Crystal & Symmetry & Case & Functional & Remark & Result & measured \\
\hline
Ag$_{7}$Ba$_{4}$Cu & Fmm2, #42 & - & r2SCAN meta-GGA & - & mass density 6.496 g/cc; mean nearest-neighbour (NN) spacing 2.975 Å; cell parameter a 8.774 Å; length of lattice vector b 9.590 Å; c-axis length 16.62 Å; mean Ag–neighbor distance (3 nearest neighbors) 2.789 Å & - \\
Cd2Ni3Si & R-3m & - & HSE06 hybrid DFT & - & bulk modulus B$_{0}$ 143 GPa & - \\
Na$_{4}$P$_{2}$Ra & R-3m, #166 & - & optB88-vdW & - & ΔH$_{f}$ -0.6 eV/atom & - \\
BaCF$_{2}$O$_{3}$Zn & P6$_{3}$/m, #176 & - & DFT (PBEsol) & - & ΔH$_{f}$ -2.4 eV/atom & - \\
F$_{6}$MnSr & R-3m, #166 & - & HSE06 hybrid DFT & - & maximum spin magnetic moment on a single atom 2.650 μ_B & - \\
CdS$_{4}$SeZn$_{4}$ & R3m, #160 & - & DFT (PBEsol) & - & elastic modulus C$_{13}$ 44.12 GPa; elastic modulus C$_{33}$ 136.8 GPa; elastic modulus C$_{44}$ 22.99 GPa; ν (Hill average) 0.324; longitudinal wave speed c$_{L}$ in a polycrystal 4.824 km/s; isotropic aggregate V$_{S}$ 2.463 km/s & - \\
Cs2ZnCl4 & I4/mmm & - & r2SCAN meta-GGA & - & lowest optical phonon frequency at Γ (imaginary shown as negative) -39.98 cm^-1 & - \\
zinc-blende CdS & F-43m & -1% uniaxial strain along [110] & r2SCAN meta-GGA & - & mass density 4.725 g/cc; mean nearest-neighbour (NN) spacing 2.545 Å; minimum first-shell distance around Cd 2.545 Å; longest center-to-vertex distance in the Cd coordination polyhedron 2.546 Å; mean lateral strain ε$_{lat}$ 0.363 % & unstrained CdS (cubic, F-43m): density 4.82 g/cm³ \\
CaInLa$_{2}$S & P4/mmm, #123 & - & HISS & - & V/N 32 Å3/atom & - \\
KAuSe2O8 & P-1 & - & r2SCAN meta-GGA & doubtful & directionally averaged hole effective mass (harmonic mean) 4.403 m_e & - \\
Pt5Tl & Cmmm & - & PET-OMAD-S (machine-learned potential) & - & G$_{H}$ 45.43 GPa; E$_{VRH}$ 127.5 GPa; ν (Hill average) 0.404; longitudinal wave speed c$_{L}$ in a polycrystal 3.704 km/s; isotropic aggregate V$_{S}$ 1.489 km/s; θ$_{D}$ from the mean sound velocity 199.5 K & - \\
lithium gallium oxide (LiGaO$_{2}$) & I-42d, #122 & - & HSE06 hybrid DFT & - & computed lowest direct bandgap 5.077 eV & LiGaO2 (orthorhombic, Pna21): band gap 5.6 eV \\
27R-silicon carbide & R3m, #160 & -0.8% biaxial strain parallel to (0001) & MACE-MPA-0+D3(BJ) (machine-learned potential) & - & V/N 10 Å3/atom & unstrained SiC (27-layer polytype, R3m): volume 10.34 Å³/atom (diffraction) \\
MoS$_{5}$Se$_{3}$W$_{3}$ & P3m1, #156 & - & r2SCAN meta-GGA & doubtful: it includes the strain energy of another functional's geometry & ΔH$_{f}$ -0.8 eV/atom & - \\
LaAlSeS & Pm & +1.6% biaxial strain in the (001) plane, other dimensions held & HISS & - & lowest optical phonon frequency at Γ (imaginary shown as negative) 122.4 cm^-1 & - \\
CoAs2 & P21/c & - & PET-OMat-S (machine-learned potential) & - & average lattice thermal conductivity at room temperature 19.22 W/(m K); orientation-averaged phonon thermal conductivity at room temperature for isotopically pure material 19.22 W/(m K) & thermal conductivity 11.7 W/(m K) (polycrystal, 300 K, total thermal conductivity) \\
I$_{5}$LiSn$_{2}$ & C2, #5 & under uniaxial strain of +1% in the [100] direction & mBEEF & - & uniaxial stress (+ tensile, − compressive) 0.161 GPa & - \\
Cu2HgIn2Se5 & Cm & - & PET-OMAD-S (machine-learned potential) & - & V/N 25 Å3/atom & - \\
HfW2Si6 & C222 & - & r2SCAN meta-GGA & - & ΔH$_{f}$ -0.3 eV/atom & - \\
Mg4PbSiO8 & P3m1 & - & RS-DDH & - & computed E$_{g}$ 4.8 eV & - \\
orthorhombic tridymite (silicon dioxide) & C222$_{1}$, #20 & under uniaxial strain of -0.8% in the [100] direction & HSE06 hybrid DFT & - & computed E$_{g}$ 7.4 eV & unstrained SiO2 (amorphous, fused silica): band gap 9.0 eV (298 K) \\
Zr2NbCo2 & Immm & +1.2% biaxial strain in the (001) plane & r2SCAN meta-GGA & - & cell parameter a 3.851 Å; length of lattice vector b 5.407 Å; c-axis length 8.187 Å; mass density 7.661 g/cc; mean nearest-neighbour (NN) spacing 2.574 Å; minimum first-shell distance around Co 2.408 Å & - \\
Ca$_{6}$S$_{3}$SeTe$_{2}$ & C2, #5 & - & DFT (PBEsol) & - & ΔH$_{f}$ -2.0 eV/atom & - \\
Br$_{6}$MnNa$_{2}$Sn & R3, #146 & - & PET-OMat-S (machine-learned potential) & without LO-TO splitting & highest phonon wavenumber at q = 0 (without LO–TO splitting) 155 cm^-1 & - \\
AlCCo$_{2}$Fe & P4/mmm, #123 & - & MACE-MPA-0 (machine-learned potential) & - & elastic modulus C$_{44}$ 94.58 GPa; ν (Hill average) 0.283; longitudinal wave speed c$_{L}$ in a polycrystal 7.236 km/s; isotropic aggregate V$_{S}$ 3.983 km/s; θ$_{D}$ from the mean sound velocity 605.2 K & - \\
HfNiBi & F-43m & - & DFT (PBEsol) & - & lowest optical phonon frequency at Γ (imaginary shown as negative) 136.3 cm^-1 & - \\
In$_{2}$TaTi$_{3}$ & P-3m1, #164 & - & r2SCAN meta-GGA & - & phonon-limited basal-plane resistivity at room temperature 47.03 μΩ-cm; phonon-limited electrical resistivity ρ$_{c}$ at room temperature 56.14 μΩ-cm; electron-phonon coupling strength λ 0.312; electron mean free path at room temperature 3.972 nm & - \\
Al$_{2}$As$_{5}$BGa$_{2}$ & R3m, #160 & - & PET-OMat-S (machine-learned potential) & - & bulk modulus B$_{0}$ 70 GPa & - \\
Pb6SSe5 & C2/m & - & PET-OMat-S (machine-learned potential) & - & lowest optical phonon frequency at Γ (imaginary shown as negative) 11.98 cm^-1 & - \\
MgSSe$_{2}$Zn$_{2}$ & P3m1, #156 & - & DFT (PBEsol) & - & ΔH$_{f}$ -0.7 eV/atom & - \\
Ba$_{2}$O$_{9}$SrTi$_{3}$ & P3m1, #156 & - & DFT (PBEsol) & - & bulk modulus B$_{0}$ 133 GPa & - \\
Hg2ZnSe3 & P3m1 & at 8 GPa & SOGGA & without LO-TO splitting & highest phonon wavenumber at q = 0 (without LO–TO splitting) 254 cm^-1 & - \\